First-principles data

According to r²SCAN, Ga4Te3Se3 (space group P1) (at 4 GPa) has a lowest optical phonon at the zone centre (negative if imaginary) of 45.76 cm⁻¹, a mean electronic relative permittivity of 8.693 and a long-wavelength refractive index (mean over directions) of 2.948. According to r²SCAN, InGa3Al2Sb6 (space group Cm) has an energy of formation of -0.23 eV/atom. At the PBEsol+DMFT level, Ta3W4Ti (space group Pmm2) shows a largest lasting moment of a d shell in the paramagnet of 0.121 μB, a largest instantaneous moment of a d shell of 1.586 μB and a mass enhancement of the quasiparticles of 1.024. At the DD-r2SCANH+SOC level, Y2CaO4 (space group Fd-3m) shows a calculated smallest direct gap of 7.266 eV. According to SG4, SnTiMg2O6 (space group R3) has a hole mass (harmonic mean over directions) of 1.625 m_e. According to PBEsol, ZrBa2GeO6 (space group Fm-3m) has an energy of formation of -2.91 eV/atom. Measurements on Sc2S3 (orthorhombic, Fddd) find a density of 2.91 g/cm³ (298 K). According to r²SCAN, scandium(III) sulfide (space group R-3c) has a lattice constant a of 6.453 Å, a lattice constant c of 17.62 Å, a density of 2.918 g/cm³ and a mean distance to the nearest neighbour of 2.555 Å. According to HSE06, SiGe (space group P-6m2) has a calculated smallest direct gap of 0.969 eV. At the LAK level, AlIn2P2As (space group Cm) (at 1 GPa) shows a calculated smallest direct gap of 1.871 eV. At the r2SCAN+rVV10 level, PdRh2Si2 (space group P4/mbm) shows a density of states within about 0.2 eV of the Fermi level of 0.371 states/eV per atom. At the PET-OMat-S (machine-learned potential) level, Nb2MgSi2 (space group P4/mbm) shows a bulk modulus of 144 GPa. When WSe2 (P63/mmc) at ambient pressure is measured, the volume is 20.26 Å³/atom (diffraction). At the PET-OMAD-S+D3(BJ) (machine-learned potential) level, 2H-tungsten diselenide (at 4.5 GPa) shows a volume of 17.9 Å³/atom. At the MACE-MPA-0 (machine-learned potential) level, AuIn4Sb2As3 (space group Imm2) shows an energy of formation of -0.12 eV/atom. At the SevenNet-0 (machine-learned potential) level, NiNbTi (space group I4mm) shows an energy of formation of -0.23 eV/atom. At the PET-OMat-S (machine-learned potential) level, ZnNi2Sc3 (space group P4/mmm) (remark: without LO-TO splitting) shows a top optical phonon of 255 cm-1. According to r2SCAN+D3(BJ), VZrI6 (space group P-31m) (at 2 GPa) (remark: not the ground state; without LO-TO splitting) has a top optical phonon of 224 cm-1.